Calculated properties

With HSE06, we obtain for tetragonal Tl4PbTe3 (I4/mcm) a computed electronic band gap of 0.37 eV. When it is measured, the band gap is 0.19 eV (tetragonal, single crystal, ellipsometry / UV-vis diffuse reflectance).

Calculations on PbGe2O6 (P321) with HSE06 yield a computed electronic band gap of 1.88 eV.

With HSE06, we obtain for triclinic Si3F10 (P-1) a computed electronic band gap of 2.94 eV.

Calculations on trigonal NaIrSe2 (P-3m1) with an optimally tuned hybrid with spin-orbit coupling yield a computed electronic band gap of 1.47 eV.

With r2SCAN+rVV10, we obtain for tetragonal Ga2SnTe (I-42d) a computed electronic band gap of 0.38 eV.

Calculations on monoclinic ordered SnAs1.5P0.5 (Cm) with HSE06 yield a computed electronic band gap of 1.43 eV.

With HSE06+D3, we obtain for orthorhombic TiOBr2 (titanium oxydibromide) (Imm2) a computed electronic band gap of 2.69 eV.

Calculations on tetragonal ZnBeTe2 (P-4m2) with HSE06 yield a computed electronic band gap of 2.46 eV.